DFT results

Na$_{2}$LiCu$_{3}$Si$_{6}$ (space group R32, #155) / PET-OMat-S (machine-learned potential) (remark: without LO-TO splitting) / highest zone-center phonon: 495 cm-1
V6NiGe (space group Pm-3) / r2SCAN / calculated band gap: 0.00 eV
BaCaV2O7 (space group C2) / HSE06+BSE / binding energy of the lowest direct exciton: 2.227 eV / energy of the lowest bright exciton: 3.490 eV / refractive index at 589 nm with excitons: 1.948
RbCuCoTe$_{2}$ (space group I$\bar{4}$m2, #119) / PBEsol+SOC / density of states within about 0.2 eV of the Fermi level: 0.990 states/eV per atom / largest spin moment on one atom: 1.835 μB / largest orbital moment on one atom, in size: 0.302 μB
chalcopyrite AgInSe$_{2}$ / rMGGAC (remark: doubtful: the run may have ended in a false, metastable or unconverged electronic or spin state) / onset of strong absorption (10 per μm): 2.652 eV / reflectance at 589 nm: 21.39 % / refractive index at 589 nm: 2.694 / extinction coefficient at 589 nm: 0.249 / refractive index at 193 nm: 2.449 / extinction coefficient at 193 nm: 1.669 [lab value: refractive index = 2.62 (chalcopyrite, at 10600 nm)]
Nb$_{2}$WCo$_{4}$Ag (space group Pmmm, #47), +3% uniaxial deformation along [100] / r2SCAN / longest distance from Co to its first shell of neighbours: 2.743 Å / mean transverse strain: -1.098 %
C3S8 (space group P-1), at 1.5 GPa / rVV10 / lowest optical phonon at the zone centre (negative if imaginary): 45.76 cm⁻¹
C$_{4}$H$_{6}$O$_{2}$S$_{2}$ (space group P$\bar{1}$, #2), at 1.5 GPa / HSE06+D3 / calculated smallest direct gap: 3.861 eV
VRe (space group Imma, #74) / LDA (remark: doubtful: it includes the strain energy of another functional's geometry) / formation energy: -0.30 eV/atom
NbMnNiAl (space group F$\bar{4}$3m, #216) / LDA / volume: 12.8 Å³/atom
Ga$_{3}$AlAsBi$_{3}$ (space group Pmm2, #25) / r2SCAN / density: 6.590 g/cm³ / mean distance to the nearest neighbour: 2.655 Å / lattice constant a: 4.362 Å / lattice constant b: 4.377 Å / lattice constant c: 12.38 Å / mean distance from the As site to its 4 nearest neighbours: 2.553 Å
CaLaSe2 (space group P4/mmm), +1.5% biaxial strain in the (001) plane / HSEsol+SOC / calculated band gap: 0.00 eV
Mg4SnSiO8 (space group P3m1) / rigid-ion Morse (force field) / volume: 11.7 Å³/atom
Cd$_{3}$S$_{2}$Se (space group R3m, #160) / MACE-MPA-0 (machine-learned potential) / volume: 27.6 Å³/atom
HfSnS$_{4}$ (space group P$\bar{3}$m1, #164) / r²SCAN+D3(BJ) / volume: 22.6 Å³/atom
HfZr$_{2}$S$_{3}$Te$_{3}$ (space group Cm, #8) / r²SCAN+D3(BJ) / volume: 26.9 Å³/atom
MgAl$_{2}$SnO$_{6}$ (space group P$\bar{3}$m1, #164) / SCAN+rVV10 / volume: 10.9 Å³/atom
YLuIn2Al4 (space group P4/mmm) / MACE-MPA-0 (machine-learned potential) / volume: 20.8 Å³/atom
Sr$_{3}$ZrTi$_{2}$O$_{9}$ (space group P$\bar{3}$m1, #164), at the lattice parameters of Ba$_{3}$ZrTi$_{2}$O$_{9}$ / GW (G0W0 from HSE06) / calculated smallest direct gap: 4.317 eV
NaYIn$_{2}$Cl$_{6}$ (space group R3, #146) / PBEsol / elastic constant C33: 16.82 GPa / elastic constant C44: 7.94 GPa / Poisson's ratio (Hill average): 0.354 / longitudinal speed of sound in a polycrystal: 2.818 km/s / transverse speed of sound in a polycrystal: 1.339 km/s / elastic Debye temperature: 146.8 K
Fe$_{10}$AlGa$_{5}$ (space group Immm, #71) / PET-OMat-S (machine-learned potential) / volume: 12.5 Å³/atom
hanawaltite (Hg$_{7}$O$_{3}$Cl$_{2}$) / HSE06 / volume: 23.7 Å³/atom [lab value: volume = 22.09 Å³/atom (diffraction)]
AgGa$_{2}$S$_{3}$Br (space group Cm, #8), at the lattice parameters of AgGa$_{2}$S$_{3}$I / PBEsol / elastic Debye temperature: 227.2 K
CaCdPH (space group P63mc) / PBEsol / electron effective mass: 0.44 m_e
ZnSc$_{2}$SnN$_{4}$ (space group Pm, #6) / PBEsol (remark: doubtful) / hole mass (harmonic mean over directions): 1.619 m_e
C$_{24}$H$_{12}$ (space group P2$_{1}$/c, #14), at 6 GPa / HSE06+D3 / volume: 7.7 Å³/atom [lab value: C24H12 (P21/c) at ambient pressure: volume = 9.85 Å³/atom (diffraction)]
Ba$_{2}$Pd$_{3}$O$_{5}$ (space group Cmmm, #65) / r2SCAN / formation energy: -1.52 eV/atom
Hf$_{2}$SnGeO$_{8}$ (space group Cmmm, #65) / PBEsol / electron effective mass: 0.34 m_e
Hf$_{2}$Ge (space group I4/mcm, #140), +3% uniaxial deformation along [110] / r²SCAN+D3(BJ)+SOC / volume: 19.2 Å³/atom
Y$_{8}$C$_{2}$BiPb$_{3}$ (space group Amm2, #38) / r2SCAN / density: 6.984 g/cm³ / mean distance to the nearest neighbour: 2.665 Å / lattice constant a: 6.823 Å / lattice constant b: 6.822 Å / lattice constant c: 16.00 Å / mean distance from the Pb site to its 9 nearest neighbours: 3.348 Å
CsRbCu$_{4}$Cl$_{4}$I$_{2}$ (space group Pm, #6) / LDA / electron effective mass: 0.34 m_e
Rh7In (space group Fm-3m) / HSE06 / volume: 14.1 Å³/atom